Simulation summary

tetragonal GaIr₂Ni (P4/mmm)
functional: HSE
formation enthalpy: -0.3 eV per atom

HfAu2Al (Fm-3m)
functional: PET-OMAD-S (machine-learned potential)
V/N: 17 Å^3/atom

rhombohedral AlGeTe (R-3m)
functional: LDA
formation enthalpy: -0.2 eV per atom

rhombohedral Hg₆S₂Se₅Zn (R3m), +2.25% shear strain between [0001] and [1-100]
functional: Stillinger-Weber (force field)
lowest zone-center optical phonon frequency (negative if imaginary): 19.79 cm-1

Cu2SiO4 (I-42d), -0.8% biaxial strain in the (001) plane
functional: r²SCAN+D4
total magnetic moment per atom: 0.3 μ_B/atom

tetragonal PdRuSc₂ (P4/mmm)
functional: GGA-PBEsol
remark: without LO-TO splitting
highest Γ-point phonon frequency: 325 cm-1

trigonal BaO₈Sb₂Zr (P-3m1)
functional: HSE
formation enthalpy: -2.1 eV per atom

monoclinic Cd₃Ga₃SSb₃Se₂ (Cm)
functional: MACE-MPA-0 (machine-learned potential)
bulk modulus K: 45 GPa

half-Heusler IrSnTa
functional: AM05
average electron effective mass: 0.28 m_e

trigonal C₃HfVW (P-3m1)
functional: GGA-PBEsol
density of electronic states g(E) within roughly 0.4 eV on either side of the Fermi level: 0.396 states/eV per atom
polycrystalline shear modulus in the Voigt-Reuss-Hill approximation: 215.1 GPa
VRH Young's modulus: 525.7 GPa
elastic stiffness constant C11: 585.3 GPa
elastic stiffness constant C12: 163.9 GPa
elastic stiffness constant C13: 193.6 GPa

Ba3In4O9 (R-3)
functional: r²SCAN
cell parameter a: 5.913 angstrom
lattice constant c: 24.46 angstrom
D_calc: 6.829 g/cm³
mean distance to the closest neighbouring atom: 2.265 angstrom

tetragonal zinc silicate (Zn₂SiO₄) (I-42m)
functional: vdW-DF
lowest zone-center optical phonon frequency (negative if imaginary): 132.2 cm-1

Fe2CoSi (F-43m), on the lattice of Fe2CoGe
functional: GGA-PBEsol
total magnetic moment per atom: 1.2 μ_B/atom
experimental value: unstrained Fe2CoSi (F-43m): saturation moment per atom 1.3 μB (polycrystal, 1.8 K, SQUID magnetometry)

cubic palladium monogermanide (PdGe) (P2₁3)
functional: GGA-PBEsol
D_calc: 9.655 g/cm³
mean distance to the closest neighbouring atom: 2.628 angstrom
cell parameter a: 4.976 angstrom
average nearest-neighbor distance at the 13-coordinate Pd site: 2.853 angstrom

rhombohedral BaCu₃Si (R3m)
functional: HSE12s
calculated Eg: 0.0 eV

orthorhombic Ca₄MgS₅ (Immm)
functional: GGA-PBEsol
V/N: 21 Å^3/atom

orthorhombic AsAuKRb (Ama2), at 3 GPa
functional: r²SCAN
lowest zone-center optical phonon frequency (negative if imaginary): 47.89 cm-1

tetragonal AsBaGeRh₂ (I4mm), +1.5% biaxial strain in the (001) plane
functional: GGA-PBEsol
density of electronic states g(E) within roughly 0.2 eV on either side of the Fermi level: 0.519 states/eV per atom
E_strained − E_unstrained: 4.543 meV per atom
mean in-plane stress (negative in compression): 2.272 GPa

monoclinic AlCsS₂ (C2/c)
functional: r²SCAN+D4
V/N: 31 Å^3/atom

Mg2ScSn (P4/mmm), at 2 GPa
functional: r²SCAN
relative volume change: -3.046 %

Ir2CoAl3 (P-3m1)
functional: GGA-PBEsol
lowest zone-center optical phonon frequency (negative if imaginary): 144.2 cm-1
ab-plane electron-phonon resistivity at room temperature: 4.659 uOhm cm
c-axis electron-phonon resistivity at room temperature: 4.600 uOhm cm
electron-phonon interaction constant lambda: 0.097
300 K electron mean free path: 68.86 nm

cubic Pt₃V (Pm-3m), -3% uniaxial strain along [001]
functional: CHGNet 0.3.0 (machine-learned potential)
lowest zone-center optical phonon frequency (negative if imaginary): 43.08 cm-1

Pb2SeBr2 (R-3m)
functional: SCAN+rVV10
calculated Eg: 1.6 eV

monoclinic Ag₂AuF₆Na₃ (C2/m), +0.8% biaxial strain in the (001) plane
functional: SevenNet-0 (machine-learned potential)
E_strained − E_unstrained: 0.230 meV per atom
mean in-plane stress (negative in compression): 0.283 GPa